First-principles data

Q: What does r2SCAN with spin-orbit coupling give for Pb4V2O4(Se2O5)(SeO3)4 (Fdd2) (on the r2SCAN structure)?
A: The theoretical band gap is 2.5 eV.

As measured, AgBiP2S6 (P-1) has a band gap of 1.7 eV (powder, 295 K, diffuse reflectance).
Q: What does HSE06, corrected for spin-orbit coupling give for triclinic AgBiP2S6 (P-1) (remark: it relaxed far from the starting structure)?
A: The theoretical band gap is 1.8 eV.